{"formula": "GeSi4C", "sg": "#44", "case": "+1% uniaxial strain along [001]", "xc": "LDA", "density of states within about 0.2 eV of the Fermi level [states/eV per atom]": 0.057, "energy relative to the unstrained cell [meV/atom]": 0.796, "uniaxial stress, positive in tension [GPa]": 1.530}
{"formula": "K4Cl3Br", "sg": "R-3m", "case": "+3% biaxial strain in the (0001) plane", "xc": "PBE+D3", "hole mass (harmonic mean over directions) [m_e]": 2.648, "energy relative to the unstrained cell [meV/atom]": 4.326, "mean in-plane stress, positive in tension [GPa]": 0.662}
{"formula": "NaBiSe2", "sg": "#160", "xc": "MACE-MPA-0 (machine-learned potential)", "energy of formation [eV per atom]": -0.58}
{"formula": "cubic perovskite BaTiO3", "xc": "WC", "volume [Å³ per atom]": 12.6, "lab value": "volume 13.61 Å³/atom (diffraction)"}
{"formula": "ScInAl4N6", "sg": "#8", "xc": "mBJ", "calculated smallest direct gap [eV]": 3.953}
{"formula": "KCd4P3", "sg": "#166", "case": "+3% biaxial strain in the (0001) plane", "xc": "PBEsol", "lowest optical phonon at the zone centre (negative if imaginary) [cm⁻¹]": 37.68}
{"formula": "HfZrO4", "sg": "P-4m2", "case": "+1.5% biaxial strain in the (001) plane, other dimensions held", "xc": "HSE06@PBE", "calculated smallest direct gap [eV]": 6.166}
{"formula": "Ga4P2AsSb", "sg": "#82", "xc": "PBEsol", "energy of formation [eV per atom]": -0.28}
{"formula": "BiSbSe3", "case": "two-dimensional crystal, +4.8% biaxial strain in its plane", "xc": "HSE03", "calculated band gap [eV]": 0.60}
{"formula": "B-type Sc2O3", "case": "+4.5% uniaxial strain along [001]", "xc": "PBEsol", "volume [Å³ per atom]": 11.2, "lab value": "unstrained Sc2O3 (Ia-3): volume 11.96 Å³/atom (diffraction)"}
{"formula": "ordered Sn0.5Si0.5C", "sg": "#115", "case": "-1.5% biaxial strain in the (110) plane", "xc": "GW (G0W0@PBE)", "calculated band gap [eV]": 1.56}
{"formula": "Sc3In2Al3N8", "sg": "#8", "case": "Cm order with 67% unlike pairs", "xc": "revPBE", "hole mass (harmonic mean over directions) [m_e]": 0.630}
{"formula": "Bi2FeAlS6", "sg": "#146", "xc": "HSE06", "largest spin moment on one atom [μB]": 3.893}
{"formula": "PtHgO2", "sg": "P21/c", "xc": "SevenNet-0 (machine-learned potential)", "remark": "doubtful: it relaxed to a cell whose proportions differ from the given one's by over 8%", "energy of formation [eV per atom]": -0.37}
{"formula": "MoVS3Se", "sg": "#156", "case": "-3.6% biaxial strain in the (0001) plane", "xc": "LDA", "net moment [μB per atom]": 0.00}
{"formula": "HfSeTe", "sg": "#156", "xc": "PBE+D3(BJ)", "energy of formation [eV per atom]": -1.07}